Calculated properties

A15 V3Pd [Pm-3n, no. 223], Ru on the Pd site (Ru_Pd), site fraction 1/8 by HISS -> D(E) averaged from about 0.4 eV below to about 0.4 eV above E_F 0.686 states/eV per atom
SiSe2 [I-42d, no. 122] by WC -> calculated band gap 2.40 eV [measured: SiSe2 (phase not stated): band gap 2.4 eV]
WAs2 [C2/m, no. 12], Pt on the W site (PtW), dopant: Pt, 8.33% by r²SCAN -> D(E) averaged from about 0.4 eV below to about 0.4 eV above E_F 0.363 states/eV per atom
WP2 [C2/m, no. 12], Sr on the W site (SrW), site fraction 1/12 by r²SCAN -> D(E) averaged from about 0.4 eV below to about 0.4 eV above E_F 0.319 states/eV per atom
chalcopyrite CdSnP2 [I-42d], Ga substituting for Sn, 1 in 10 by PBEsol -> calculated largest E_g near the Fermi energy 0.434 eV, calculated HOMO-LUMO gap 0.000 eV [measured: undoped CdSnP2 (chalcopyrite, I-42d): band gap 1.17 eV (298 K, direct)]
AuGaSe2 [P42/m, no. 84], (101) surface, thickness t = 13.2 Å by HSE06 -> calculated band gap 3.04 eV
MgZnS2 [Pnma, no. 62], (001) surface, thickness t = 13.7 Å by PET-OMat-S (machine-learned potential) -> surface energy σ 0.43 J m⁻²
KCeSiS4 [P21/m, no. 11] by PBEsol -> cell length a 6.420 angstrom, b-axis lattice constant 6.463 angstrom, c-axis lattice parameter 8.693 angstrom, lattice parameter β (conventional cell) 107.5 deg [measured: a = 6.492, b = 6.562, c = 8.64 Å (diffraction, on the paper's own axes)]
Pd2SeS3 [Pc, no. 7], 2D slab, 2-layer slab by HISS -> EA 4.29 eV
CsBeF3 [P212121] by PBEsol (remark: without LO-TO splitting) -> highest Γ-point phonon frequency 906 1/cm
Sc3As2S, (10-10) film, about 10 Å thick ({211} on the underlying cubic axes) by PBEsol -> cell length a 3.769 angstrom, b-axis lattice constant 9.220 angstrom, mean nearest-neighbour distance 2.576 angstrom, thickness between the outermost atoms 8.842 angstrom
vacancy-ordered double perovskite Rb2ZrCl6 [Fm-3m], (111) surface, 17.5 Å film by PBEsol -> calculated band gap 3.59 eV
Cr3B2 [P4/mbm, no. 127], (101) surface, thickness t = 7.6 Å by PBEsol (remark: doubtful: the cells may be in different spin or electronic states, so their differences needn't come from the stated change) -> D(E) averaged from about 0.2 eV below to about 0.2 eV above E_F 0.860 states/eV per atom
NbW3Mo2 [P4/mmm, no. 123], Mn on the W site (MnW) (next to 8 W), site fraction 1/12 by r²SCAN -> D(E) averaged from about 0.4 eV below to about 0.4 eV above E_F 0.499 states/eV per atom, degree of spin polarisation around E_F 12.86 %, cell spin magnetic moment 2.876 Bohr magnetons, maximum atom-resolved spin moment 3.222 Bohr magnetons
Ba3LaO4 [I4/mmm], (100) surface, 13.4 Å film by PBEsol -> D(E) averaged from about 0.2 eV below to about 0.2 eV above E_F 0.310 states/eV per atom
hexagonal Mg3BN3, Se on the B site (SeB), dopant: Se, 25% by B3LYP (remark: doubtful) -> cell spin magnetic moment 0.500 Bohr magnetons, maximum atom-resolved spin moment 0.112 Bohr magnetons
Ta5AlSi2 [Fmmm, no. 69], In on the Al site (InAl), site fraction 1/4 by rMS-RPBEl (remark: doubtful: it includes the strain energy of another functional's geometry) -> ΔE_sub 1.21 eV
UNi3Pt2 [Imm2, no. 44] by HISS -> calculated band gap 0.00 eV
Ti3Co2Cu [P4/mmm, no. 123], (110) surface, thickness t = 4.2 Å by PBEsol -> mean nearest-neighbour distance 2.346 angstrom, extent of the slab's atomic coordinates along the surface normal 2.193 angstrom, smallest interatomic separation 2.299 angstrom
Ga5P3Sb2 [Imm2], (010) surface, 10.1 Å film by r2SCAN+D3(BJ) -> surface energy σ 0.72 J m⁻²
MgCdSeTe [Cc, no. 9], (010) surface, thickness t = 17.6 Å by LDA -> ionization energy 5.82 eV
V2Fe5Pt [C222, no. 21] by PBEsol (remark: doubtful) -> formation energy -0.13 eV/atom
In5Al2Sb7 [P1, no. 1], neutral missing In atom (VIn) (site 3 of 3), 42-atom cell, μ_i = μ_i(pure element) by r2SCAN+SOC (remark: doubtful: it includes the strain energy of another functional's geometry) -> defect formation enthalpy ΔH_f 2.81 eV
Mg2AgGaSe4 [I-42m, no. 121] by HSE06 -> E_onset (α = 10 μm⁻¹) 3.625 eV, reflectance R at λ = 589 nm 17.08 %, n at 589 nm 2.409, absorption index k at 589 nm 0.000, n at 193 nm 2.574, absorption index k at 193 nm 1.538